[WC] LiMnAsO (space group No. 51): net magnetization = 0.00 μB/atom
[OFR2] dimanganese nitride (space group No. 162): net magnetization = 1.45 μB/atom
[HSE] VPt3 (space group No. 194): net magnetization = 0.28 μB/atom; vs experimental value: VPt3 (Pm-3m): saturation moment per atom = 0.025 μB (4.2 K, high-field magnetization to 150 kOe)
[GGA-PBEsol] NdIrAs (space group I41md), on the lattice of NdIrP: net magnetization = 1.07 μB/atom
[GGA-PBEsol] Ca2ScRuO6 (space group C2/m), on the lattice of Sr2ScRuO6: net magnetization = 0.30 μB/atom
[GGA-PBEsol] MnPd11 (space group No. 71), +0.8% equibiaxial strain in (001) (remark: not the ground state): net magnetization = 0.43 μB/atom
[HSEsol] Fe5Co2Ni5 (space group No. 12), applied [010]–[001] shear of +3.38%: net magnetization = 1.88 μB/atom
[r²SCAN+SOC] Heusler TiFe2Ga (remark: doubtful): net magnetization = 0.91 μB/atom
[DFT-LDA] VReFe4 (space group F-43m), -2% biaxial strain in the (001) plane: net magnetization = 0.46 μB/atom
[HSE] Ba3Fe2GeO9 (space group No. 164): net magnetization = 0.53 μB/atom
[HSE] MoSbF6 (space group No. 148): net magnetization = 0.38 μB/atom
[r²SCAN] LiBa2Fe2N3 (space group C2/c): net magnetization = 0.00 μB/atom
[HISS] MnFeRhGe (space group No. 216) (remark: doubtful: the run may have ended in a false, metastable or unconverged electronic or spin state): net magnetization = 1.67 μB/atom
[B3LYP] Ag3RuF7 (space group No. 8): net magnetization = 0.18 μB/atom
[GGA-PBEsol] copper iron sulfide (space group No. 82), uniaxially strained by +3% along [001]: net magnetization = 0.00 μB/atom
[HSE] SrAg2IrF8 (space group P2/m): net magnetization = 0.08 μB/atom
[MS0] RaCrSeO6 (space group No. 149), P = 6 GPa: net magnetization = 0.22 μB/atom
[GGA-PBEsol] Ag3MnF7 (space group Cm): net magnetization = 0.27 μB/atom
[BEEF-vdW] Y2FeO4 (space group No. 139), P = 6 GPa: net magnetization = 0.36 μB/atom
[r²SCAN] LuCr2AlO6 (space group No. 146): net magnetization = 0.60 μB/atom
[GGA-PBEsol] Fe5CoNi2 (space group No. 139): net magnetization = 1.90 μB/atom
[LAK] TiF3Cl (space group No. 221) (remark: doubtful: the run may have ended in a false, metastable or unconverged electronic or spin state): net magnetization = 0.09 μB/atom
[SOGGA11] FeAlSn (space group No. 107), +0.75% equibiaxial strain in (001): net magnetization = 0.33 μB/atom
[PBEsol+SOC] Gd2CN2O2 (space group No. 164), -0.75% equibiaxial strain in (0001): net magnetization = 1.99 μB/atom
[HSE] Y3MnO (space group P4/mbm): net magnetization = 0.77 μB/atom
[GGA-PBEsol] Co2AuSn (space group No. 123), -2% equibiaxial strain in (100): net magnetization = 0.30 μB/atom
[GGA-PBEsol] Nb4Mn3Fe (space group No. 47): net magnetization = 0.08 μB/atom
[HSE] Mn5Ga2Al (space group No. 139) (remark: not the ground state): net magnetization = 2.05 μB/atom
[HSE] Cr4AlN3 (space group No. 194): net magnetization = 1.41 μB/atom
[BEEF-vdW] MgNiGaO4 (space group No. 74), +0.5% equibiaxial strain in (100): net magnetization = 0.14 μB/atom
[AM05] PdNi2Zn (space group No. 123): net magnetization = 0.28 μB/atom
[GGA-PBEsol] MgPt2Ni (space group No. 123), magnetic ordering: ferromagnetic: net magnetization = 0.19 μB/atom